crystal; space group; case; functional; remark; result; measured
Au1 F6 Li1 Na1; P-31c; -; SevenNet-l3i5 (machine-learned potential); -; atomic volume 13.8 Å3/atom; -
As1 Bi1 Ir2 S2; P2_1; -; vdW-DF-C09; -; directional harmonic mean hole mass ⟨1/mh*⟩⁻¹ 0.451 m_e; -
Al7 As6 P2 Sb1; Pm; -; HSE06; -; heat of formation -0.48 eV per atom; -
Ba1 Li1 Sc1 Te3; P2_1/m; -; r2SCAN; -; theoretical band gap 0.93 eV; -
Fe1 Pb4; P4/mcc; -; HSE03; doubtful; "density of electronic states g(E) within roughly 0.4 eV on either side of the Fermi level 0.427 states/eV per atom; maximum zone-centre vibrational frequency of the computational cell 162.7 cm⁻¹"; -
In4 N1 Sb3; R3m; at a pressure of 6 GPa; PBEsol; -; density of electronic states g(E) within roughly 0.2 eV on either side of the Fermi level 0.218 states/eV per atom; -
C16H10HgN4S4; C2; -2.4% biaxial strain in the (001) plane, other dimensions held; rVV10; -; "strain energy per atom 1.310 meV atom⁻¹; average in-plane stress (σxx + σyy)/2 (tensile > 0) -0.864 GPa"; -
C12H28NiP2Se4; P2_1/c; at a pressure of 4.5 GPa; r2SCAN+rVV10; -; "cell length a 8.692 angstrom; lattice constant b 9.835 angstrom; unit-cell edge length c 12.03 angstrom; mass per unit volume 2.519 g cm⁻³; average nearest-neighbor distance 1.237 angstrom; shortest P–neighbor distance in the first coordination shell 1.798 angstrom"; C12H28NiP2Se4 (P21/c): a = 9.287 Å (single crystal, 100 K, single-crystal X-ray diffraction, on the paper's own axes)
O5 Pd1 Ra1 Sr2; Immm; uniaxial [010] strain of -0.8%; PET-MAD-S 1.6 (machine-learned potential); -; "strain energy per atom 0.457 meV atom⁻¹; tension-positive uniaxial stress -1.195 GPa"; -
Co3 Hf2 Mn1; R-3m; (0001) biaxial strain, ε = -0.5%; r2SCAN; -; magnetization M 0.91 μB/atom; -
Ta5Cr3; P4/mmm; -; TM; -; density of electronic states g(E) within roughly 0.2 eV on either side of the Fermi level 1.149 states/eV per atom; -
Bi1 Cd2 Rb2 Sb1; P4mm; -; PET-MAD-S 1.6 (machine-learned potential); -; atomic volume 35.2 Å3/atom; -
Mo1 S3 Se3 Ti1 Zr1; R3; -; TASK; -; "density of electronic states g(E) within roughly 0.2 eV on either side of the Fermi level 0.307 states/eV per atom; spin polarisation near the Fermi level 98.18 %; highest spin moment of any atom 1.839 μB"; -
Cs3RbK2Sb2; P3m1; -; PBEsol+D3(BJ); doubtful: the gap is so narrow that the bands may be inverted; directional harmonic mean hole mass ⟨1/mh*⟩⁻¹ 1.226 m_e; -
Ge3 Pb1 Si4 Y6; P1; -; LDA; -; theoretical band gap 0.00 eV; -
delta-AuSn; P63/mmc; -; PBEsol; -; atomic volume 22.6 Å3/atom; volume 22.35 Å³/atom (diffraction)
Cs2KVBr6; Fm-3m; -; LDA; -; "spin polarisation near the Fermi level 100 %; highest spin moment of any atom 1.805 μB"; -
yttrium tantalate (YTaO4); Cmc2_1; uniaxial [001] strain of -1.5%; HSE06; -; theoretical minimum direct energy gap 5.311 eV; unstrained YTaO4 (C2/c): optical gap 5.0 eV (single crystal, absorption edge from Tauc plots of polarized transmittance)
Al3 Se2 Te2; C2/m; (100) biaxial strain, ε = +1.5%; vdW-DF3-opt2; -; density of electronic states g(E) within roughly 0.2 eV on either side of the Fermi level 0.233 states/eV per atom; -
Mg1 Pd2 Y3; P4/mmm; in the unit cell of Y3Pd2Al; HSE06; -; theoretical band gap 0.00 eV; -
Cs2 Hg2 S3; C2/m; -; PET-OMAD-S (machine-learned potential); -; heat of formation -0.67 eV per atom; -
Fr2 Li1 Na1 Se2; P-4m2; in the unit cell of Fr2NaLiTe2; PBEsol; -; theoretical minimum direct energy gap 1.438 eV; -
Hf3 Pd1; Pm-3n; -; PET-OMat-S (machine-learned potential); -; lowest zone-center optical phonon frequency (negative if imaginary) 56.50 cm⁻¹; -
hexagonal sodium carbonate; -; (0001) biaxial strain, ε = -0.5%; HSE06; -; strain perpendicular to the (0001) plane 0.523 %; -